r2SCAN with spin–orbit coupling predicts that orthorhombic YCuSnSe2S (Cmcm) has an intrinsic Seebeck coefficient along the a axis at 900 K of -336 uV/K, an intrinsic Sbb(900 K) of -256 uV/K and a c-axis Seebeck coefficient αc (undoped, T = 900 K) of -418 uV/K.
r2SCAN predicts that monoclinic Mg5CdO6 (C2/m) has an electron Fröhlich parameter αe of 1.71, an e⁻ polaron binding energy of 136 meV, a polaron mass for electrons of 0.47 m₀, a Fröhlich electron-phonon coupling parameter for holes of 3.56, a hole polaron stabilization energy of 289 meV and an effective mass of the hole polaron of 3.6 m₀.
r2SCAN predicts that NdOsSi3 (I4mm) has a neodymium phonon band centre of 111 cm-1, an osmium phonon band centre of 151 cm-1 and a silicon phonon band centre of 273 cm-1.
r2SCAN and HSE06 gives Cs4Cu3F10 (C2) (remark: signs depend on the cell's orientation) a piezoelectric constant d14 of -0.9 pC/N, a piezoelectric constant d16 of -0.9 pC/N, a piezoelectric constant d21 of -1.5 pC/N, a piezoelectric constant d22 of -1.4 pC/N, a piezoelectric constant d23 of 2.3 pC/N and a piezoelectric constant d25 of 0.8 pC/N.
HSE06 with spin–orbit coupling gives holes in Ti2GeO6 (P42/mnm) a S at carrier concentration 1e+18 cm⁻³ and T = 600 K of 654 uV/K, a S at carrier concentration 1e+19 cm⁻³ and T = 600 K of 456 uV/K, a S at carrier concentration 1e+20 cm⁻³ and T = 600 K of 262 uV/K and a S at carrier concentration 1e+21 cm⁻³ and T = 600 K of 95 uV/K.
r2SCAN+rVV10 gives rhombohedral SrSnTe2 (R-3m) a 1D u_rms(Sr) at 298 K of 0.112 Å, a 1D u_rms(Sn) at 298 K of 0.138 Å and a 1D u_rms(Te) at 298 K of 0.109 Å.
HSE06 with spin–orbit coupling predicts that conduction-band electrons in orthorhombic Ba2Ge5N8 (Pmn2_1) has a S at carrier concentration 1e+18 cm⁻³ and T = 900 K of -484 uV/K, a S at carrier concentration 1e+19 cm⁻³ and T = 900 K of -289 uV/K and a S at carrier concentration 1e+20 cm⁻³ and T = 900 K of -124 uV/K.
r2SCAN predicts that LiInO2 (I41/amd) has an energy above the convex hull of 0.0 meV atom⁻¹, a cohesion energy of 4.36 eV per atom and a volumetric mass density of 5.86 g cm⁻³.
r2SCAN+rVV10 gives tetradymite-type Sb2Te2Se (R-3m) (for T = 300 K) a median heat-carrier speed in the least thermally conductive direction of 0.88 km s⁻¹ and a median τph (heat carriers, lowest-κ direction) of 67 ps.
HSE06 with spin–orbit coupling predicts that holes in YAuO3 (Pbcm) has a S at carrier concentration 1e+18 cm⁻³ and T = 300 K of 688 uV/K, a S at carrier concentration 1e+19 cm⁻³ and T = 300 K of 490 uV/K, a S at carrier concentration 1e+20 cm⁻³ and T = 300 K of 297 uV/K and a S at carrier concentration 1e+21 cm⁻³ and T = 300 K of 129 uV/K.
r2SCAN with spin–orbit coupling gives conduction-band electrons in tetragonal tungsten silicide (I4/mmm) (remark: The undoped crystal's own electrons and holes change the coefficient by 10 μV/K or more up to 10²¹ per cm³ at 300 K, up to 10²¹ at 600 K and up to 10²¹ at 900 K, and the second set's often at heavier doping and lower temperature too. Those values hang on the overlap, and on giving electrons and holes the same relaxation time. HSE06 gives these bands no gap) a S at carrier concentration 1e+18 cm⁻³ and T = 600 K of -1 uV/K, a S at carrier concentration 1e+19 cm⁻³ and T = 600 K of -1 uV/K, a S at carrier concentration 1e+20 cm⁻³ and T = 600 K of -1 uV/K and a S at carrier concentration 1e+21 cm⁻³ and T = 600 K of -4 uV/K.
Experiment gives DyNi2B2C (I4/mmm) a resistivity of 41.6 μΩ cm (single crystal, in the basal plane, 295 K, in-plane resistivity). r2SCAN gives tetragonal dysprosium nickel borocarbide (DyNi2B2C) (I4/mmm) a room-temperature resistivity of 32 μΩ cm.